Calculated properties

When lead zirconium oxide in Amm2 (biaxial ε∥ = +1.6%, (001) plane) is calculated with r2SCAN, the theoretical min. direct gap is 3.307 eV.
When ZrSiC2 in P3m1 is calculated with HSE06, the theoretical min. direct gap is 0.870 eV.
We ran PBE+D4 on 2H-gallium(III) phosphide and found that its theoretical min. direct gap is 1.404 eV. When GaP (P63mc) is measured, the band gap is 2.19 eV (nanostructure, film, 10 K, photoluminescence excitation).
We ran HSE06 on gray elemental selenium and found that its theoretical min. direct gap is 1.799 eV. Experiment gives it a smallest direct gap of 1.95 eV (at an unstated temperature).
When tetragonal lead titanium oxide in P4mm (biaxial ε∥ = +1%, (110) plane) is calculated with LDA, the theoretical min. direct gap is 2.763 eV.
When ordered Ca0.5Sr0.5HfO3 in Pmm2 is calculated with r²SCAN+rVV10, the theoretical min. direct gap is 4.615 eV.
We ran LDA on defect chalcopyrite CdAl2Te4 in I-4 and found that its theoretical min. direct gap is 1.700 eV.
We ran LDA on ordered Sn0.25Ge0.75Se in Pm and found that its theoretical min. direct gap is 0.769 eV.
We ran HSE06@PBE on BiGaO3 in R3c (biaxial ε∥ = -1.5%, (0001) plane) and found that its theoretical min. direct gap is 4.614 eV.
We ran LDA on wurtzite gallium(III) nitride and found that its theoretical min. direct gap is 1.943 eV. When it is measured, the band gap is 3.39 eV (wurtzite, 298 K).
We ran B3LYP on ordered Sn0.5Ge2.5N4 in Pm and found that its theoretical min. direct gap is 3.428 eV.
We ran GW (G₀W₀@PBEsol) on ordered Hg0.25Zn0.75S in P3m1 and found that its theoretical min. direct gap is 1.397 eV.